Calculated properties

DFT-PBEsol gives C3Pb5Si2 in Cm a volumetric mass density of 8.779 g/cm^3, an average nearest-neighbour interatomic distance of 2.216 angstrom, a lattice parameter a of 26.73 angstrom, a lattice parameter b of 2.896 angstrom, a c lattice constant of 5.575 angstrom and a β angle of the conventional unit cell of 98.56 deg.

PET-OMAD-S (machine-learned potential) predicts that W3MoO12 in Pmm2 (-1.2% uniaxial strain along [010]) has an atomic volume of 13.9 A^3/atom.

DFT-PBE gives a sheet of WSSe (remark: doubtful) an E_vac − E_VBM of 4.97 eV.

r2SCAN+rVV10 predicts that FeNbTe3 in P21/m (AFM, alternating (010) planes) (remark: doubtful: it includes the strain energy of another functional's geometry) has an energy relative to the ferromagnetically initialized state of -18.39 meV per Fe atom.

DFT-PBE gives Co4LuP4 in P42/nmc a maximum local spin moment of 0.000 μB.

MACE-MPA-0 (machine-learned potential) predicts that Na2NbBiO6 in R3 has a min. optical phonon freq. at Γ (imag. as negative) of 108.3 cm⁻¹.

HSE06@PBE predicts that SnGeO4 in Cmmm has a calculated electronic band gap of 2.76 eV.

SevenNet-l3i5 (machine-learned potential) predicts that monoclinic lithium metaborate has an atomic volume of 10.0 A^3/atom. In the lab, it shows a volume of 9.26 Å³/atom (diffraction).

rev-vdW-DF2 predicts that a sheet of SSeSn (biaxial in-plane strain ε = +2.4%) (remark: doubtful) has an E_vac − E_VBM of 6.41 eV.

DFT-PBE gives YFeO3 in Pm-3m a volumetric mass density of 5.968 g/cm^3, an average nearest-neighbour interatomic distance of 2.042 angstrom, a lattice parameter a of 3.771 angstrom and an Y-site bond length averaged over the 12 nearest neighbours of 2.667 angstrom. In experiments on YFeO3 (perovskite, Pnma), the density is 5.667 g/cm³ (from unit-cell volume).

DFT-PBE gives a sheet of HfSTe (biaxial in-plane strain ε = +1%) a min. optical phonon freq. at Γ (imag. as negative) of 73.26 cm⁻¹.

DFT-r2SCAN gives lanthanum zirconate in Fd-3m a calculated lowest direct bandgap of 4.525 eV.

DFT (LDA) gives SnGe2SeTe2 in P3m1 (remark: doubtful: the gap is so narrow that the bands may be inverted) an electron effective mass m* of 0.15 m0.

HSE06@PBE predicts that lutetium phosphate in P21/c has a calculated lowest direct bandgap of 7.706 eV. As measured, LuPO4 (I41/amd) has an optical gap of 8.6 eV (host exciton creation energy).

revPBE+D3(BJ) predicts that a sheet of GeSSe has an E_vac − E_VBM of 5.49 eV.

DFT-PBE gives Sc4In2AlN7 in R3m (-1.5% uniaxial strain along [0001]) an average strain perpendicular to the loading direction of 0.288 %.

DFT-r2SCAN gives CrF5Ni in C2/c a maximum local spin moment of 2.880 μB.

DFT (LDA) gives PbAs2S4 in Pnma (at 8 GPa) a calculated electronic band gap of 0.37 eV.

PBE+D3(BJ) gives BiAsPI in P3m1 a formation energy from the elements of -0.06 eV/atom.

revTPSS gives TaReS2Se2 in P-6m2 (remark: doubtful: it includes the strain energy of another functional's geometry) a formation energy from the elements of -0.52 eV/atom.

DFT-PBEsol gives nickel metavanadate in P-1 (uniaxial strain ε = +2% along [001]) a lattice parameter a of 4.718 angstrom, a lattice parameter b of 7.025 angstrom, a c lattice constant of 8.861 angstrom, a volumetric mass density of 4.472 g/cm^3, an average nearest-neighbour interatomic distance of 1.727 angstrom and a shortest bond length from V to its first coordination sphere of 1.625 angstrom. When NiV2O6 (P-1) is measured, a = 4.789, b = 7.162, c = 8.816 Å (powder, X-ray diffraction, on the paper's own axes).

DFT-r2SCAN gives GaI3O9 in P63 a calculated electronic band gap of 3.96 eV. Measurements on GaI3O9 (P63) find an optical gap of 3.94 eV (at an unstated temperature, by optical measurement).

DFT-PBEsol gives Ge2IrPd2Ru in P-6m2 an atomic volume of 14.3 A^3/atom.

DFT-PBE gives hafnium diselenide in P21/c (remark: without LO-TO splitting) an ω_max(Γ) of 236 cm⁻¹.